We ran LDA on TiWCoCu (space group Pmmm, No. 47) and found that its volume is 13 Å³ per atom. In the lab, unstrained Cs2LiInCl6 (R-3m) shows a volume of 28.02 Å³/atom (diffraction). We ran PBEsol on Cs2LiInCl6 (space group P-3m1, No. 164) (+0.75% strain applied along the [1-100] axis) and found that its volume is 28 Å³ per atom. When Zr3TaC2N2 (space group R-3m, No. 166) is calculated with r2SCAN+D3(BJ)-ATM, the volume is 12 Å³ per atom. When Zr3Hg (Pm-3n) is measured, the volume is 21.48 Å³/atom (diffraction). We ran LDA on Zr3Hg (space group Pm-3n, No. 223) and found that its volume is 20 Å³ per atom.